Calculated properties

Pt3Pd13 in Amm2, neutral Pd vacancy (site 1 of 7), 32-atom cell by r²SCAN => mean outward shift of the defect site's first shell of neighbours -0.054 Å, largest shift of a host atom 0.087 Å
(100)-oriented orthorhombic Ag2GeS2Te surface in #44, 8.3 Å slab by HSE06 => mean distance to the nearest neighbour 2.355 Å, distance between the film's outermost nuclei 6.724 Å, shortest distance between two atoms 2.124 Å
orthorhombic BiLa2SbO4Te2 in #38 by r²SCAN => electron effective mass 0.21 electron masses
(10-10)-oriented hexagonal CoKCl3 surface in #194, 17.7 Å slab by HSE06 => largest spin moment on one atom 2.711 μB
PtIn2 in I4/mcm, (101) surface, 4.2 Å film by HSE06 => work function 4.33 eV
M-yttrium tantalate in #15, Rh replacing Y (Rh_Y), sublattice concentration 1/4 by DD-r2SCANH => calculated widest gap near the Fermi level 4.080 eV, calculated gap between filled and empty levels 4.080 eV; vs experiment: undoped YTaO4 (C2/c): band gap 5.0 eV (transmittance)
orthorhombic Al3Ga5AsSb7 in #25, Cd replacing Al (Cd_Al) (site 2 of 3), sublattice concentration 1/6 by PBEsol (remark: doubtful) => substitution energy 0.66 eV
(10-10)-oriented hexagonal Zn2IrY3Mg3 surface in #189, 6.2 Å slab by r2SCAN+SOC (remark: doubtful: it includes the strain energy of another functional's geometry) => surface energy 1.14 J/m²
(11-20)-oriented hexagonal ZnCuAs surface in #186, 4.1 Å slab by HSE06 => ionization energy 6.19 eV
tetragonal GaAgV in #129, Ta replacing vanadium (Ta_V), sublattice concentration 1/8 by r2SCAN+rVV10 => density of states within about 0.4 eV of the Fermi level 0.451 states/eV per atom
Y5ScCu4 in P4/mmm, (110) surface, 9.7 Å film by HISS => density of states within about 0.2 eV of the Fermi level 0.788 states/eV per atom
orthorhombic AlAuY in #62, Pt replacing Au (Pt_Au), sublattice concentration 1/8 by PET-OMat-S (machine-learned potential) => substitution energy -0.97 eV
kaliochalcite (KH3Cu2S2O10) by HSE06 (remark: doubtful) => calculated widest gap near the Fermi level 3.863 eV
tetragonal Pt9NbZr2 in #123, Fe replacing Pt (Fe_Pt) (site 2 of 4), sublattice concentration 1/18 by r²SCAN => lattice constant a 3.994 Å, lattice constant c 11.95 Å, mean distance from the doped site to its 12 nearest neighbours 2.784 Å, change in volume per atom -1.140 %
tetragonal Zn2RhY3 in #123, neutral Y vacancy defect (Vac_Y) (14-fold site), periodic cell with 24 atoms by PBEsol => density of states within about 0.4 eV of the Fermi level 0.699 states/eV per atom
orthorhombic Au3Mn in #69 by PBEsol => lattice constant a 5.704 Å, lattice constant b 5.721 Å, lattice constant c 16.09 Å
trigonal NiFe2Mn in #156 by PBEsol => lowest optical phonon at the zone centre (negative if imaginary) 134.6 cm⁻¹
trigonal IrLa6Te2 in #157, Se replacing Te (Se_Te), sublattice concentration 1/6 by r2SCAN+SOC => density of states within about 0.4 eV of the Fermi level 0.977 states/eV per atom
orthorhombic In3Zn3Sc2 in #47 by r²SCAN => lattice constant a 4.266 Å, lattice constant b 4.273 Å, lattice constant c 8.469 Å
monoclinic Pb2MgI6 in #12, two-dimensional crystal, 1L nanosheet by HISS+SOC => ionization energy 6.74 eV
Ti2Ni3Cu3 in R32 by PBEsol => lowest optical phonon at the zone centre (negative if imaginary) 80.75 cm⁻¹
Ge5Si4C in Imm2, Ga substituting for Si (site 1 of 4), 1 in 20 by HSE06 => density of states within about 0.4 eV of the Fermi level 0.083 states/eV per atom
monoclinic AgCo4Nb2Ti in #12 by r²SCAN (remark: doubtful) => volume 13.8 Å³ per atom
ZrO2 in P42/nmc, W substituting for Zr, 1 in 8 by TPSSh => calculated widest gap near the Fermi level 2.655 eV, calculated gap between filled and empty levels 1.866 eV, net spin moment of the cell 2 μB, largest spin moment on one atom 1.532 μB; vs experiment: undoped ZrO2 (tetragonal, P42/nmc): band gap 5.8 eV
monoclinic PbBa4At4 in #12 by TM (remark: doubtful: it includes the strain energy of another functional's geometry) => formation energy -1.39 eV per atom
TaMoS2Se2 in P2/m by rVV10 => volume 20.7 Å³ per atom
tetragonal CuZr2Hf in #123, vanadium replacing Hf, sublattice concentration 1/8 by r²SCAN => lattice constant a 3.154 Å, lattice constant c 7.927 Å, mean distance from the doped site to its 12 nearest neighbours 3.089 Å, change in volume per atom -1.362 %
Fe4Ir4Mn4AlGa3 in P-43m by PBEsol => magnetic moment 1.47 μB per atom
Zn2Cu3Mg, (10-10)-oriented slab, ~11 Å thick, outermost Cu replaced by Pt by vdW-DF2 => work function 4.37 eV
trigonal GaZnAg in #156, Al replacing Ga (Al_Ga), sublattice concentration 1/9 by TM (remark: doubtful) => density of states within about 0.4 eV of the Fermi level 0.350 states/eV per atom
monoclinic ZrSc5P6 in #12, neutral P vacancy defect (Vac_P) (site 2 of 2), 36-atom cell, μ_i = μ_i(pure element) by PET-OMat-S (machine-learned potential) => formation energy 2.93 eV
(010)-oriented monoclinic TiZrTe3 surface in #11, 5.7 Å slab by LDA => density of states within about 0.2 eV of the Fermi level 0.671 states/eV per atom